Calculated properties

| Compound | Space group | Case | Functional | Remark | Result | lab value |
|---|---|---|---|---|---|---|
| Ir4Al | - | (100) film, about 9 Å thick ({310} on the underlying cubic axes), with Co for the outermost Ir | HSE12s | - | density of states within about 0.2 eV of the Fermi level 0.393 states/eV per atom; spin polarisation near the Fermi level 13.71 %; largest spin moment on one atom 2.556 μB | - |
| orthorhombic KLaYMnO₅ | #44 | - | DFT-r2SCAN | - | volume 14 Å³/atom | - |
| monoclinic ordered CoNiSi₁.₅Ge₂.₅ | #8 | - | BEEF-vdW | - | density of states within about 0.4 eV of the Fermi level 0.297 states/eV per atom | - |
| hexagonal SrPdAg₄ | #187 | - | HSE03 | - | density of states within about 0.4 eV of the Fermi level 0.259 states/eV per atom | - |
| KAg3Cl5F | Amm2 | - | DFT-r2SCAN | - | density 3.834 g/cm³; mean distance to the nearest neighbour 2.433 Å; lattice constant a 4.055 Å; lattice constant b 8.871 Å; lattice constant c 13.46 Å; mean distance from Cl to its 2 nearest neighbours 2.544 Å | - |
| ScAlO₃ perovskite | - | - | DFT-HSE06 | - | calculated band gap 6.6 eV | - |
| rhombohedral InGeBr₃ | #148 | (101̄1) face, 12.2 Å thick layer | v2-sregTM | - | ionization potential 5.3 eV | - |
| BaAu2SnS4 | C2221 | V substituting for Sn, 1 in 4 | vdW-DF2 | - | net spin moment of the cell 1.015 μB; largest spin moment on one atom 0.933 μB | - |
| monoclinic Pd₆AuSb₂ | #12 | neutral Au vacancy (V_Au), 36-atom host supercell, chemical potentials taken from the elemental phases | DFT-HSE06 | doubtful: it includes the strain energy of another functional's geometry | formation energy 0.0 eV | - |
| Heusler HfPd₂Al | - | (1 1 0) face, 6.7 Å thick layer | DFT-PBEsol | - | surface energy 1.6 J/m2 | - |
| trigonal ZrCo₂P₂ | #164 | - | DFT-PBEsol | without LO-TO splitting | highest zone-center phonon 418 cm-1 | - |
| AgAl3As2Se2 | P-4m2 | P substituting for Se, 1 in 8 | DFT-HSE06 | - | calculated gap between filled and empty levels 0.000 eV | - |
| Ga4Si2TeSe | I-4 | - | DFT-r2SCAN | - | electron effective mass 0.18 m_e | - |
| hexagonal Ti₄NiGaN₂ | #187 | (112̄0) face, 4.4 Å thick layer | DFT (LDA) | - | density of states within about 0.2 eV of the Fermi level 0.629 states/eV per atom | - |
| monoclinic ZrSeTe | #8 | nanosheet, 1L | rVV10 | - | work function 5.1 eV | - |
| Ti3VAl2N2 | P3m1 | (11-20) surface, 5.9 Å film | r²SCAN+D3(BJ) | - | surface energy 2.8 J/m2 | - |
| orthorhombic Li₂RuSnO₆ | #34 | (1 0 0) face, 7.4 Å thick layer | DFT-HSE06 | - | work function 6.5 eV | - |
| tetragonal SrAuCuSi₂ | #119 | Ni dopant on a Cu site (Ni_Cu), on 1 of 5 sublattice sites | rev-vdW-DF2 | - | density of states within about 0.4 eV of the Fermi level 0.374 states/eV per atom | - |
| Hf8C3As2N3 | P-3m1 | - | BEEF-vdW | doubtful: it includes the strain energy of another functional's geometry | formation energy -1.2 eV/atom | - |
| orthorhombic TaRuNiCu | #47 | Fe dopant on a Cu site (Fe_Cu), on 1 of 8 sublattice sites | DFT-PBEsol | - | lattice constant a 3.559 Å; lattice constant b 3.751 Å; lattice constant c 3.890 Å; mean distance from the doped site to its 12 nearest neighbours 2.626 Å; change in volume per atom -0.301 % | - |
| InGeTe | R-3m | sheet, 2 layers | r²SCAN+D3(BJ) | - | ionization potential 5.0 eV | - |
| tetragonal ordered Y₂Ge₀.₅Sn₀.₅Se | #119 | neutral Ge vacancy (V_Ge), 32-atom supercell | BLYP | - | density of states within about 0.4 eV of the Fermi level 0.312 states/eV per atom | - |
| tetragonal FePdP | #129 | (1 0 0) face, 9.0 Å thick layer | r²SCAN+rVV10 | - | magnetic moment 0.7 μB/atom | - |
| tetragonal ScVPd₁₄ | #123 | - | DFT-PBEsol | - | density of states within about 0.4 eV of the Fermi level 1.125 states/eV per atom; spin polarisation near the Fermi level 3.81 %; largest spin moment on one atom 0.401 μB | - |
| Sc2BiSe | R-3m | Ti substituting for Sc, 1 in 14 | DFT-HSE06 | - | density of states within about 0.4 eV of the Fermi level 0.349 states/eV per atom | - |
| BaIrIn2 | Cmcm | (001) surface, 8.1 Å film | DFT-r2SCAN | - | density of states within about 0.2 eV of the Fermi level 0.643 states/eV per atom | - |
| Au₅Ag₆Ga | - | (001) surface slab, t_film ≈ 12 Å, surface ∥ parent {110}_tet, In replacing the outermost Ag | HSEsol | doubtful | density of states within about 0.2 eV of the Fermi level 0.312 states/eV per atom | - |
| rhombohedral GeTe | - | Ru dopant on a Ge site (Ru_Ge), on 1 of 16 sublattice sites | DD-RSH-CAM | - | calculated widest gap near the Fermi level 0.544 eV; calculated gap between filled and empty levels 0.544 eV | undoped GeTe (R3m): optical gap = 0.5 eV |
| Fe2Ga2S5 | P63/mmc | sheet, 2 layers | r²SCAN+rVV10 | not the ground state | cleavage energy 0.1 J/m2 | - |
| In2O3 | R-3 | - | DFT-HSE06 | - | volume 13 Å³/atom | In2O3 (R-3c): volume = 12.61 Å³/atom (diffraction) |
| trigonal HfZr₄TiN₆ | #156 | O dopant on a N site (O_N) (site 1 of 6), on 1 of 18 sublattice sites | DFT-HSE06 | - | substitution energy -1.5 eV | - |
| TiWO5 | Cm | (010) surface, 5.7 Å film | DFT-HSE06 | - | mean distance to the nearest neighbour 1.760 Å; distance between the film's outermost nuclei 5.664 Å; shortest distance between two atoms 1.664 Å | - |